Q: What does r²SCAN0 give for BiCsGeS4 (space group #14)?
A: The unit cell dimension a is 6.627 angstrom, the b is 7.035 angstrom, the length of lattice vector c is 19.214 angstrom and the unit-cell angle β is 111.11 degrees.

Q: What does B3LYP give for Ru3Sn7 (space group Im-3m)?
A: The unit cell dimension a is 9.517 angstrom.
As measured, it has a = 9.351 Å (Ir3Sn7 type (D8f)).

Task: estimate the MS2 result for CoSb2O6 (space group P42/mnm).
Answer: unit cell dimension a 4.677 angstrom and length of lattice vector c 9.379 angstrom
Measurements on CoSb2O6 (P42/mnm) find a = 4.64, c = 9.25 Å (trirutile).

Q: What does r2SCAN give for W?
A: The unit cell dimension a is 3.167 angstrom.
Experimentally, W (Im-3m) has a = 3.2 Å.

Q: What does LDA give for tetragonal Si2W?
A: The unit cell dimension a is 3.186 angstrom and the length of lattice vector c is 7.771 angstrom.
Experiment gives it a = 3.218, c = 7.896 Å (MoSi2 type).

Task: estimate the optB86b-vdW result for L12 FeNi3 (space group #221).
Answer: unit cell dimension a 3.514 angstrom
When it is measured, a = 3.54 Å (L1_2).

Task: estimate the RPBE result for Mo3O8Zn2 (space group #186).
Answer: unit cell dimension a 5.849 angstrom and length of lattice vector c 10.205 angstrom
Experiment gives it a = 5.782, c = 9.934 Å (293 K, diffraction).

Q: What does revTPSS give for Tl2BiP2S7 (space group C2/c)?
A: The unit cell dimension a is 23.192 angstrom, the b is 6.723 angstrom, the length of lattice vector c is 18.836 angstrom and the unit-cell angle β is 120.89 degrees.

Q: What does optB88-vdW give for Ag3CuS2 (space group I41/amd)?
A: The unit cell dimension a is 8.591 angstrom and the length of lattice vector c is 12.100 angstrom.
Measurements on it find a = 8.671, c = 11.757 Å (jalpaite, 298 K).

Q: What does HSE06+D3 give for AlB2-type B2Tb?
A: The unit cell dimension a is 3.258 angstrom and the length of lattice vector c is 3.848 angstrom.
Experimentally, it has a = 3.28, c = 3.86 Å (hexagonal).

Task: estimate the r2SCAN result for CsH2O4P (space group #11).
Answer: unit cell dimension a 4.916 angstrom, b 6.296 angstrom, length of lattice vector c 7.907 angstrom and unit-cell angle β 108.39 degrees
As measured, CsH2O4P (P21/m) has a = 7.899, b = 6.325, c = 4.89 Å (200 K, experimental value quoted from Frazer et al., on the paper's own axes).

Task: estimate the revPBE result for permingeatite (Cu3SbSe4).
Answer: unit cell dimension a 5.782 angstrom and length of lattice vector c 11.509 angstrom
When it is measured, a = 5.645 Å (famatinite).